Task: estimate the r²SCAN result for F1 La1 Nb2 Ni1 O7 (space group P4/mmm).
Answer: magnetic moment 0.17 Bohr magnetons per atom

Q: What does r²SCAN+rVV10 give for Mo2 Pt1 Te8 V1 (space group P2/m)?
A: The volume per atom is 26.6 Å³ per atom.

Q: What does HSE give for Eu1 Hg1 (space group Pm-3m) (relaxed from Pnma)?
A: The calculated bandgap is 0.00 eV.

Q: What does PET-MAD-S 1.6 (machine-learned potential) give for Pt6Al8Si (space group R-3)?
A: The bulk elastic modulus is 146 GPa.

Task: estimate the rev-vdW-DF2 result for Se6 Sn2 Te1 (space group P-31m).
Answer: heat of formation -0.23 eV/atom

Task: estimate the PET-OMat-S (machine-learned potential) result for S6 V5 (space group P-31c).
Answer: volume per atom 14.9 Å³ per atom

Q: What does GGA-PBEsol give for Ga1 Mn1 Ru2 (space group R-3m) (ε_biax = -1.5% in the (10-10) plane)?
A: The volume per atom is 12.7 Å³ per atom.

Task: estimate the DFT-LDA result for Ca3 Mn2 O7 (space group I4/mmm) (remark: not the ground state; doubtful: it includes the strain energy of another functional's geometry).
Answer: heat of formation -2.75 eV/atom

Q: What does TPSSh give for NiPbH6 (space group R-3m) (+2.4% biaxial strain in the (10-10) plane)?
A: The calculated E_g^dir is 3.030 eV.

Task: estimate the PET-OMAD-S (machine-learned potential) result for Cd1 Mg3 S6 Zn2 (space group Cm).
Answer: volume per atom 21.8 Å³ per atom

Q: What does SevenNet-l3i5 (machine-learned potential) give for C1 Ga2 Ge1 Mn4 (space group P-3m1)?
A: The bulk elastic modulus is 90 GPa.

Task: estimate the HSE result for MgZnO2 (space group R3m).
Answer: calculated bandgap 3.19 eV
When Mg0.5Zn0.5O (alloy) is measured, the band gap is 4.5 eV (film, metastable solid solution).

Task: estimate the WC result for Ag1 Re2 (space group Fmmm).
Answer: D(E) averaged from about 0.2 eV below to about 0.2 eV above E_F 0.628 states/eV per atom and mean carrier speed at the Fermi energy 6.601 10⁵ m/s

Q: What does GGA-PBEsol give for Ca1 Ga2 Se2 Te2 (space group Cccm)?
A: The heat of formation is -0.82 eV/atom.

Q: What does GGA-PBEsol give for chalcopyrite zinc silicon diphosphide (space group I-42d)?
A: The volume per atom is 18.7 Å³ per atom.

Task: estimate the PET-OMat-S (machine-learned potential) result for RhFeP2 (space group P21/m).
Answer: volume per atom 12.6 Å³ per atom

Task: estimate the r²SCAN result for B2 PdCu.
Answer: C44 97.96 GPa and ν_VRH 0.371

Task: estimate the r²SCAN result for Sr4Li3AgTe4F4 (space group I-42m).
Answer: calculated E_g^dir 2.975 eV

Q: What does GGA-PBEsol give for Co4 Ni1 (space group Immm) (ε_biax = -1% in the (100) plane)?
A: The largest Ni–ligand distance in the first coordination shell is 2.453 angstrom and the perpendicular strain ε_⊥ along the (100) normal is 0.701 %.

Q: What does HSE give for Ag3 Ni5 Sn4 Zr4 (space group P-43m) (in the unit cell of Zr4Ag3Pd5Sn4)?
A: The calculated bandgap is 0.00 eV.

Q: What does LAK give for cubic perovskite SrNbO3?
A: The D(E) averaged from about 0.2 eV below to about 0.2 eV above E_F is 0.246 states/eV per atom.

Q: What does r²SCAN give for ordered SrNiSn0.5Si1.5 (space group Cm) (+1.5% [100] uniaxial strain)?
A: The unit-cell edge length a is 8.964 angstrom, the b-axis length is 8.322 angstrom, the c lattice constant is 8.824 angstrom, the density is 5.169 g/cm3, the ⟨d_NN⟩ is 2.570 angstrom and the distance from strontium to the closest atom in its first coordination shell is 3.152 angstrom.

Q: What does GGA-PBEsol give for ScSi2 (scandium disilicide) (space group Cmcm) (shear strain of +3% between the [010] and [100] directions)?
A: The calculated bandgap is 0.00 eV.

Q: What does HSE06+D3(BJ) give for C8H9NSe (space group P-1) (under an applied pressure of 0.5 GPa)?
A: The calculated E_g^dir is 3.009 eV.

Q: What does HSE give for Cr3 Re1 Sn4 W4 (space group Amm2)?
A: The calculated bandgap is 0.00 eV.

Q: What does RPA@r²SCAN give for BaBi (space group P63/mmc)?
A: The heat of formation is -1.01 eV/atom.

Task: estimate the r²SCAN+rVV10 result for C6H14Fe2N4O4S2 (space group P-1).
Answer: volume per atom 10.3 Å³ per atom
When C6H14Fe2N4O4S2 (P-1) is measured, the volume is 11.21 Å³/atom (273 K, diffraction).

Q: What does rMS-RPBEl give for CuZn2Ge (space group P63/mmc)?
A: The D(E) averaged from about 0.2 eV below to about 0.2 eV above E_F is 0.330 states/eV per atom.

Q: What does r²SCAN+SOC give for BaCa3Rh6Cu2 (space group R3m) (-3.6% uniaxial strain along [0001], other dimensions held)?
A: The D(E) averaged from about 0.4 eV below to about 0.4 eV above E_F is 0.818 states/eV per atom.

Q: What does GGA-PBEsol give for PbNiC2O6 (space group R-3m) (at 5 GPa) (remark: doubtful)?
A: The electron effective mass m* is 1.64 m_0.

Q: What does PBEsol+D3(BJ) give for Br4 C4 S3 (space group P-1)?
A: The heat of formation is 0.01 eV/atom.

Task: estimate the optB86b-vdW result for Al9 Nb4 Ni1 Ru2 (space group P4mm) (remark: doubtful: it includes the strain energy of another functional's geometry).
Answer: heat of formation -0.30 eV/atom